First-principles data

DFT-PBEsol run on TiNiSi4 in P4/mmm finished: volume = 14.4 Å³ per atom
DFT-PBEsol run on rock-salt indium nitride in Fm-3m finished: volume = 12.6 Å³ per atom [measured: InN (P63mc): volume 15.39 Å³/atom (diffraction)]
PET-OMAD-S+D3(BJ) (machine-learned potential) run on Pb2ZrTiO6 in P4mm, -3% uniaxial strain along [110] (remark: doubtful: it relaxed to a cell whose proportions differ from the given one's by over 8%) finished: volume = 12.9 Å³ per atom
PET-OMat-S (machine-learned potential) run on Hf2TiN3 in Immm, under biaxial strain of -1.6% in the (001) plane finished: volume = 10.9 Å³ per atom
PET-OMat-S+D3(BJ) (machine-learned potential) run on TiSn2S3Se3 in P3m1, under biaxial strain of +0.8% in the (0001) plane finished: volume = 23.0 Å³ per atom
PET-MAD-S 1.6 (machine-learned potential) run on Sc2AlBiO6 in R3, under biaxial strain of -2% in the (0001) plane finished: volume = 11.3 Å³ per atom
PET-MAD-S 1.6 (machine-learned potential) run on SnGe in I-4m2 finished: volume = 29.1 Å³ per atom
GFN1-xTB (tight binding) run on In3GaN4 in Cm finished: volume = 16.1 Å³ per atom
DFT-PBEsol run on Ta5CAs4 in R-3m, at 3 GPa finished: volume = 15.7 Å³ per atom
DFT-PBE run on Ta2CN in P3m1, under biaxial strain of -3% in the (0001) plane finished: volume = 13.2 Å³ per atom
PW91 run on LaZnPO in P4/nmm, under biaxial strain of +1% in the (100) plane finished: volume = 18.7 Å³ per atom
DFT-PBEsol run on NaCl-type cesium bromide, pressure: 3 GPa finished: volume = 39.7 Å³ per atom